At the PET-OMAD-S (machine-learned potential) level, BaCu₄As₂ [Cmmm] (+2.4% biaxial strain in the (100) plane) (remark: without LO-TO splitting) shows a maximum zone-center phonon frequency (no LO-TO splitting) of 261 cm^-1.

According to r²SCAN, In₅PN₂Sb₂ [C2/m] (remark: doubtful: it relaxed to a cell whose proportions differ from the given one's by over 8%) has a D(E) averaged from about 0.2 eV below to about 0.2 eV above EF of 0.244 states/eV per atom.

According to r²SCAN, ZrGeO₄ [I4₁/a] has an a-axis lattice constant of 4.873 Å, a unit-cell parameter c of 10.59 Å, a density of 6.017 g/cm³, a mean NN distance of 1.833 Å, a shortest Ge–X distance (X in the first shell) of 1.771 Å and a maximum first-shell Ge–neighbour separation r_max of 1.771 Å. Measurements on it find a = 4.866, c = 10.55 Å.

According to PBEsol, Mg₂Cd₃Se₅ [I4̄m2] has an average volume per atom of 27 Å3/atom.